{"compound": "hexagonal KZnAs", "space_group": "#194", "experiment": "volume 26.43 Å³/atom (diffraction)", "method": "r2SCAN+rVV10", "volume [Å³ per atom]": 25.7}
{"compound": "Zr3SnC", "space_group": "Pm-3m", "method": "r²SCAN", "calculated density [g/cm^3]": 7.07, "formation energy with respect to competing phases [meV per atom]": 174, "cohesion energy [eV/atom]": 6.19, "density of states at the Fermi level [per eV per atom]": 0.72}
{"compound": "monoclinic Sr2GdRuO6", "space_group": "#14", "method": "Boltzmann equation in the hybrid HSE06", "fractional contribution of the wave-like channel to κph at T = 300 K (BTE, HSE06 force constants) [%]": 14.78, "average frequency-normalised phonon broadening at 300 K at the HSE06 level [%]": 3.0}
{"compound": "tetragonal ThCr2Si2C", "space_group": "#123", "method": "r²SCAN", "remark": "the magnetic order is undecided", "maximum on-site magnetic moment [μ_B]": 1.40, "spontaneous magnetization [T]": 0.00, "abs(P(EF)) [%]": 0.00, "energy advantage of parallel spin alignment over the best alternative arrangement [meV per magnetic atom]": -1}